First-principles data

Within HSE06, S1 Se3 Sr4 in Pmmm, orthorhombic is found to have a computed smallest direct gap of 3.163 eV.
Be1 Se2 Zn1 in P-4m2, tetragonal was studied in B1WC, where its computed smallest direct gap equals 3.359 eV.
La1 O6 Ra2 Sb1 in R-3, rhombohedral was studied in B1WC, where its computed smallest direct gap equals 5.343 eV.
CsRbH2I4 in I422 was studied in LDA, where its computed smallest direct gap equals 3.570 eV.
Ag3 P1 S4 in P-43m, cubic ((111) plane strained biaxially by +1%) was studied in mBJ, where its computed smallest direct gap equals 1.801 eV. In experiments on unstrained Ag3 P1 S4 (Pmn21), the band gap is 2.43 eV (powder, diffuse reflectance).
Within HSE06@PBE, Al1 Ga1 N2 in P3m1, trigonal is found to have a computed smallest direct gap of 4.218 eV.
Within WC, Cd1 Te1 ((111) plane strained biaxially by +1%) is found to have a computed smallest direct gap of 0.556 eV. Measurements on unstrained Cd1 Te1 (F-43m) find a band gap of 1.44 eV.
Within evGW0@r2SCAN, As1 Au1 Rb2 in Cmcm, orthorhombic (constrained to the Cs2AuAs lattice) is found to have a computed smallest direct gap of 1.687 eV.
K1 N1 O3 in R3m, rhombohedral (+1% (10-10) biaxial strain, out-of-plane dimension fixed) was studied in r2SCAN, where its computed smallest direct gap equals 3.525 eV.
Mg1 N2 Ti1 in Pmmn, orthorhombic was studied in PBEsol+SOC, where its computed smallest direct gap equals 0.707 eV.
Within PBEsol, NaAgAu2Se2 in C2/m is found to have a computed smallest direct gap of 1.601 eV.
In2 O5 Sr2 in I-42m, tetragonal was studied in DSH, where its computed smallest direct gap equals 4.508 eV.
Within PBEsol, Ag2Ga2S3Te in C2 (+3% biaxial strain in the (001) plane) is found to have a computed smallest direct gap of 0.532 eV.
C2 N2 Se2 Sn1 in P-1, triclinic (constrained to the SnC2N2S2 lattice) was studied in HSE06, where its computed smallest direct gap equals 2.856 eV.
Pb2 S2 Se1 Sn2 Te1 in Pm, monoclinic (uniaxial [100] strain of +1.2%) was studied in LDA (remark: doubtful: the k-points may have missed a band edge, or a crossing of bands), where its computed smallest direct gap equals 0.721 eV.
B7 N5 P2 in I-4m2, tetragonal (pressure: 5 GPa) was studied in mBJ, where its computed smallest direct gap equals 1.898 eV.